DFT results

When monoclinic Co4F15 (space group P2/m) is calculated with r2SCAN+U (remark: the magnetic order is undecided), the maximum local moment m_max is 3.11 Bohr magnetons, the magnetization is 0.00 T and the energy of the lowest non-ferromagnetic order relative to the ferromagnetic state is -31 meV per magnetic atom.
Experimentally, Fe3O4 (Fd-3m) has an ordered moment of 3.7 μB (powder, for Fe, 298 K, B (octahedral) site, room temperature uncertain). Experimentally, Fe3O4 (spinel, Fd-3m) has a saturation magnetisation of 0.6 T (298 K). When Fe3O4 (space group Pmma) is calculated with PBE+U, the maximum local moment m_max is 3.81 Bohr magnetons, the magnetization is 0.00 T and the energy of the lowest non-ferromagnetic order relative to the ferromagnetic state is -198 meV per magnetic atom.
When tetragonal KMn5O10 (space group I4/m) is calculated with r2SCAN+U (remark: the magnetic order is undecided), the maximum local moment m_max is 3.24 Bohr magnetons, the magnetization is 0.27 T and the energy of the lowest non-ferromagnetic order relative to the ferromagnetic state is -11 meV per magnetic atom.
We ran r2SCAN meta-GGA on VFeNiZn (space group F-43m) and found that its maximum local moment m_max is 2.13 Bohr magnetons, its magnetization is 0.00 T and its absolute DOS spin polarization at E_F is 0.0 %.
When V5F12 (space group P312) is calculated with r2SCAN+U, the maximum local moment m_max is 2.23 Bohr magnetons, the magnetization is 0.40 T, the absolute DOS spin polarization at E_F is 100 % and the energy of the lowest non-ferromagnetic order relative to the ferromagnetic state is -35.7 meV per magnetic atom.
We ran r2SCAN meta-GGA on rhombohedral LuYFe3Co (space group R-3m) and found that its maximum local moment m_max is 2.64 Bohr magnetons, its magnetization is 0.84 T, its absolute DOS spin polarization at E_F is 4 % and its energy of the lowest non-ferromagnetic order relative to the ferromagnetic state is 123 meV per magnetic atom.
We ran r2SCAN meta-GGA on tetragonal ThCo11 (space group I4_1/amd) and found that its maximum local moment m_max is 1.95 Bohr magnetons, its magnetization is 1.38 T, its absolute DOS spin polarization at E_F is 47 % and its energy of the lowest non-ferromagnetic order relative to the ferromagnetic state is 226 meV per magnetic atom.
When hexagonal Eu2PdSi3 (space group P6/mmm) is calculated with r2SCAN meta-GGA, the maximum local moment m_max is 6.76 Bohr magnetons, the magnetization is 0.63 T, the absolute DOS spin polarization at E_F is 57 % and the energy of the lowest non-ferromagnetic order relative to the ferromagnetic state is -12 meV per magnetic atom.
When O3-sodium chromium oxide is calculated with r2SCAN+rVV10, the maximum local moment m_max is 2.41 Bohr magnetons, the magnetization is 0.00 T and the energy of the lowest non-ferromagnetic order relative to the ferromagnetic state is -35 meV per magnetic atom.
We ran r2SCAN meta-GGA on AgFe3Cr2S8 (space group Imm2) and found that its maximum local moment m_max is 3.62 Bohr magnetons, its magnetization is 0.47 T, its absolute DOS spin polarization at E_F is 24 % and its energy of the lowest non-ferromagnetic order relative to the ferromagnetic state is -105 meV per magnetic atom.
We ran r2SCAN meta-GGA on triclinic La2CrReO8 (space group P-1) and found that its maximum local moment m_max is 2.31 Bohr magnetons, its magnetization is 0.00 T and its energy of the lowest non-ferromagnetic order relative to the ferromagnetic state is -17 meV per magnetic atom.
We ran r2SCAN meta-GGA on orthorhombic TaNb3Fe2B4 (space group Amm2) and found that its maximum local moment m_max is 2.30 Bohr magnetons, its magnetization is 0.00 T, its absolute DOS spin polarization at E_F is 0.0 % and its energy of the lowest non-ferromagnetic order relative to the ferromagnetic state is -52 meV per magnetic atom.
When GdPdAs (space group P63mc) is calculated with r2SCAN meta-GGA, the maximum local moment m_max is 7.03 Bohr magnetons, the magnetization is 1.34 T, the absolute DOS spin polarization at E_F is 77 % and the energy of the lowest non-ferromagnetic order relative to the ferromagnetic state is 0.0 meV per magnetic atom.
When monoclinic Sr2BiFeO6 (space group P2_1/c) is calculated with r2SCAN+U, the maximum local moment m_max is 3.95 Bohr magnetons, the magnetization is 0.00 T and the energy of the lowest non-ferromagnetic order relative to the ferromagnetic state is -80 meV per magnetic atom.
When monoclinic Co(OH)2 (cobalt dihydroxide) (space group C2/m) is calculated with r2SCAN+U+rVV10, the maximum local moment m_max is 2.64 Bohr magnetons, the magnetization is 0.00 T and the energy of the lowest non-ferromagnetic order relative to the ferromagnetic state is -1 meV per magnetic atom.
We ran r2SCAN meta-GGA on Y2Tl (space group P63/mmc) and found that its maximum local moment m_max is 0.39 Bohr magnetons, its magnetization is 0.13 T, its absolute DOS spin polarization at E_F is 80 % and its energy of the lowest non-ferromagnetic order relative to the ferromagnetic state is 18 meV per magnetic atom.
We ran r2SCAN meta-GGA on tetragonal ordered Fe3Ge0.5Si0.5 (space group P4/mmm) and found that its maximum local moment m_max is 2.71 Bohr magnetons, its magnetization is 1.78 T, its absolute DOS spin polarization at E_F is 36 % and its energy of the lowest non-ferromagnetic order relative to the ferromagnetic state is 49 meV per magnetic atom.
Experiment gives BiMnO3 (C2/c) a saturation moment per atom of 0.72 μB (monoclinic perovskite). Experiment gives BiMnO3 (monoclinic perovskite, C2) an ordered moment of 3.2 μB (for Mn, 20 K, neutron powder diffraction). When monoclinic bismuth manganese trioxide (space group C2/c) is calculated with r2SCAN+U, the maximum local moment m_max is 3.42 Bohr magnetons and the magnetization is 0.75 T.
We ran r2SCAN meta-GGA on trigonal Gd4NH4 (space group P-3m1) and found that its maximum local moment m_max is 6.99 Bohr magnetons, its magnetization is 0.00 T, its absolute DOS spin polarization at E_F is 0.0 % and its energy of the lowest non-ferromagnetic order relative to the ferromagnetic state is -56 meV per magnetic atom.
In experiments on NaFeO2 (R-3m), the saturation moment per atom is 1.25 μB (in a saturating field, pulsed-field magnetization to 25 T). In experiments on NaFeO2 (β, Pna21), the ordered moment is 4.2 μB (for Fe, 290 K). We ran r2SCAN+U on tetragonal NaFeO2 (sodium ferrite) (space group I-42d) and found that its maximum local moment m_max is 3.70 Bohr magnetons, its magnetization is 0.00 T and its energy of the lowest non-ferromagnetic order relative to the ferromagnetic state is -280.6 meV per magnetic atom.
Experiment gives Fe2Mo3O12 (P21/c) an ordered moment of 4.34 μB (for Fe, neutron diffraction). When monoclinic Fe2Mo3O12 (iron(III) molybdate) (space group Pm) is calculated with PBE+U, the maximum local moment m_max is 3.92 Bohr magnetons, the magnetization is 0.00 T and the energy of the lowest non-ferromagnetic order relative to the ferromagnetic state is -6 meV per magnetic atom.
We ran r2SCAN+U on hexagonal CaMnRh2O6 (space group P6_3/mcm) and found that its maximum local moment m_max is 2.72 Bohr magnetons, its magnetization is 0.00 T and its energy of the lowest non-ferromagnetic order relative to the ferromagnetic state is -1 meV per magnetic atom.
When V3B (space group Pm-3n) is calculated with r2SCAN meta-GGA, the maximum local moment m_max is 0.30 Bohr magnetons, the magnetization is 0.34 T, the absolute DOS spin polarization at E_F is 4 % and the energy of the lowest non-ferromagnetic order relative to the ferromagnetic state is 7 meV per magnetic atom.
We ran DFT (PBE) on triclinic KNiI4 (space group P-1) and found that its maximum local moment m_max is 0.54 Bohr magnetons, its magnetization is 0.00 T and its absolute DOS spin polarization at E_F is 4 %.